Calculated properties

When tetragonal ZnLa₂SrO₅ (I4/mcm, No. 140) is calculated with DFT (PBEsol), the directional harmonic mean hole mass ⟨1/mh*⟩⁻¹ is 1.002 mₑ, the modulus of rigidity (Hill average) is 49.01 GPa, the E_Hill is 128.5 GPa, the elastic modulus C11 is 185.8 GPa, the elastic modulus C12 is 79.40 GPa and the elastic modulus C13 is 74.24 GPa.
We ran hybrid DFT (HSE06) on rock-salt InP (Fm-3m) (-1% biaxial strain in the (110) plane) and found that its cell volume per atom is 20.4 Å³ per atom. When unstrained InP (F-43m) is measured, the volume is 25.41 Å³/atom (diffraction).
We ran HISS on Nb2BAs (P63/mmc) and found that its bulk modulus K is 221 GPa.
We ran hybrid DFT (HSE06) on rhombohedral Li₂RbSbBr₆ (R-3, No. 148) (+1.6% equibiaxial strain in (0001), other strain components zero) and found that its theoretical energy gap is 3.66 eV.
We ran DFT (r2SCAN) on C15 LaCo2 (Fd-3m) and found that its unit cell dimension a is 7.333 Å, its mass per unit volume is 8.649 g/cm^3 and its average distance from each atom to its closest neighbor is 2.742 Å. In experiments on it, a = 7.449 Å.
We ran HSE12 on TiPdAl (P63/mmc) and found that its cell volume per atom is 15.1 Å³ per atom.
We ran WC on tetragonal Li₇O₂I₃ (I4/mmm, No. 139) and found that its directional harmonic mean hole mass ⟨1/mh*⟩⁻¹ is 1.911 mₑ.
We ran MACE-MPA-0 (machine-learned potential) on rhombohedral Cd₇S₅SeTe (R3m, No. 160) and found that its modulus of rigidity (Hill average) is 24.30 GPa, its E_Hill is 64.43 GPa, its elastic modulus C11 is 91.42 GPa, its elastic modulus C12 is 47.77 GPa, its elastic modulus C13 is 44.66 GPa and its elastic modulus C33 is 96.93 GPa.
We ran PET-MAD-S 1.6 (machine-learned potential) on K2AuH (R-3m) (remark: without LO-TO splitting) and found that its highest optical phonon frequency at Γ is 549 1/cm.
When rhombohedral Mg₃Ba₃AsP₂H₃ (R3, No. 146) is calculated with HISS, the cell volume per atom is 21.5 Å³ per atom.
When orthorhombic ordered YPd₂Sn₀.₅Si₁.₅ (Amm2, No. 38) is calculated with hybrid DFT (HSE06), the E_f is -1.00 eV per atom.
We ran DFT (r2SCAN) on MgScCu3Ag (R3m) and found that its unit cell dimension a is 5.014 Å, its cell length c is 12.82 Å, its mass per unit volume is 6.564 g/cm^3 and its average distance from each atom to its closest neighbor is 2.661 Å.